Calculations on ordered GaTe0.5Se0.5 in R3m with LDA yield a computed energy gap of 0.24 eV. As measured, GaTe0.5Se0.5 (alloy, monoclinic, C2/m) has a band gap of 1.8 eV (nanostructure, photoluminescence). With PBE+U, we obtain for Mn2SeO5 in C2/m an average volume per atom of 15.3 Å3/atom. Calculations on FeB-type titanium monosilicide (+0.8% axial strain in the [010] direction) with PBEsol yield a computed energy gap of 0.00 eV. Experimentally, unstrained TiSi (Pnma) has a band gap of 0 eV (metallic, no gap). Calculations on Pd2NiGa in Pmm2 with LDA yield a density of 10.84 g/cm3, an average nearest-neighbor distance of 2.577 Å, an a-axis lattice constant of 2.810 Å, a b of 4.119 Å, a c-axis length of 4.516 Å and an average distance from the Ga site to its 12 nearest neighbors of 2.652 Å. With PBEsol, we obtain for alpha-CsCl in Pm-3m an average volume per atom of 33.5 Å3/atom. Experimentally, it has a volume of 34.84 Å³/atom (diffraction). With MACE-MPA-0 (machine-learned potential), we obtain for InAl3O6 in Pm a bulk modulus B of 136 GPa. Calculations on MnFeAl2Sn2 in P-4m2 ((001) in-plane biaxial strain of -3.6%, no out-of-plane cell relaxation) with LDA yield a DOS within ~0.2 eV of EF of 0.745 states/eV per atom, a degree of spin polarisation around EF of -61.70 % and a largest single-site spin moment (m_max) of 1.783 μ_B. Calculations on ordered Hf0.25Ti0.75Si in Pm with revPBE yield a computed energy gap of 0.00 eV. With PBE, we obtain for GaAl2BN4 in Pm a mh* (harmonic average over directions) of 0.609 m0. Calculations on TaZr2NbO8 in P-4m2 (at 2.5 GPa) with PBEsol (remark: doubtful) yield a DOS within ~0.4 eV of EF of 0.523 states/eV per atom. Calculations on ordered TiGa0.5Al0.5 in Cmmm with PBEsol yield a ΔEf of -0.46 eV/atom. Calculations on Hg2BrI in I4mm (+1% biaxial strain in the (110) plane) with LDA yield a mh* (harmonic average over directions) of 0.457 m0, an E_strain of 1.697 meV/atom and a ⟨σ∥⟩ (tension positive) of 0.870 GPa. Calculations on Sc2ZnSn in P4/mmm with PBEsol yield an average volume per atom of 19.9 Å3/atom. Calculations on Cd3S2Se in P-3m1 ((10-10) in-plane biaxial strain of +1.5%, no out-of-plane cell relaxation) with r2SCAN yield a computed energy gap of 0.18 eV. With PBEsol, we obtain for PbSi2C2Sn in P3m1 (at the lattice parameters of GeSi2C2Sn) an average nearest-neighbor distance of 1.986 Å and an average distance from the Pb site to its 3 nearest neighbors of 2.498 Å. Calculations on chromium disulfide (CrS2) in Fd-3m (+3% (001) biaxial strain) with LDA yield a magnetic moment of 0.68 μB/atom.